Simulation summary

Within SevenNet-l3i5 (machine-learned potential), CsMg4SbBi2 in P4/mmm, tetragonal is found to have a formation energy per atom of -0.37 eV per atom.
Rh2SrSb2 in P3_221, trigonal was studied in optB88-vdW, where its theoretical Eg equals 0.00 eV.
Within DFT (r2SCAN), Ag5Ni in Cmmm, orthorhombic (+1.5% (001) biaxial strain) is found to have an atomic volume of 16.2 Å3/atom.
VZrSb in I4/mmm, tetragonal was studied in r2SCAN+SOC, where its formation energy per atom equals -0.54 eV per atom.
Within PBEsol+D3(BJ), SnMg4Se5 in Immm, orthorhombic is found to have a theoretical Eg (direct) of 1.196 eV.
Within hybrid DFT (HSE06), CoMo in P4/mmm, tetragonal is found to have an atomic volume of 12.4 Å3/atom.
Within DFT (PBEsol), Al4SiO8 in C2/m, monoclinic is found to have a hole effective mass (harmonic mean over directions) of 5.436 m_e, a Hill-averaged shear modulus GH of 109.2 GPa, an isotropic Young's modulus in the Voigt–Reuss–Hill (VRH) scheme of 275.1 GPa, a Poisson's ratio (Voigt–Reuss–Hill average) of 0.260, a polycrystalline P-wave velocity of 9.777 km/s and a speed of sound (shear waves, polycrystal) of 5.567 km/s.
Sn3Pb2S2Se3 in Imm2 was studied in PET-OMat-S (machine-learned potential), where its atomic volume equals 27.7 Å3/atom.
wolframite-type VInO4 in P2/c, monoclinic ((100) plane strained biaxially by +1.5%, remaining dimensions unchanged) was studied in HSE12s, where its theoretical Eg (direct) equals 3.234 eV.
Within HISS, ZnNiCoSc3 in I4/mmm, tetragonal is found to have a theoretical Eg of 0.00 eV.
Mg6NiPtPd4 in I4/mmm (+1.6% uniaxial strain along [001]) was studied in PBEsol+DMFT, where its theoretical Eg equals 0.00 eV.
CO2 in R-3c, rhombohedral (external pressure of 1 GPa) was studied in HSE06+D3(BJ), where its atomic volume equals 13.7 Å3/atom. In the lab, CO2 (Pa-3) at ambient pressure shows a volume of 14.82 Å³/atom (150 K, diffraction).
Within MS0, InCd2KSe4 in I-42m, tetragonal (remark: doubtful: it relaxed to a cell whose proportions differ from the given one's by over 8%) is found to have a theoretical Eg (direct) of 1.146 eV.
LiZnSBr in P3m1 was studied in DFT (PBEsol), where its isotropically averaged refractive index n(λ → ∞) equals 2.087 and its birefringence n∥ − n⊥ relative to the optic axis equals -0.144.
Within OFR2, GaRbH in R-3m, rhombohedral (same cell size and shape as KGaH) is found to have a theoretical Eg of 0.00 eV.
Within DFT (PBEsol), MoMg2O5 in Cmcm, orthorhombic is found to have a highest phonon frequency at q = 0 for the cell used in the calculation of 841.7 1/cm.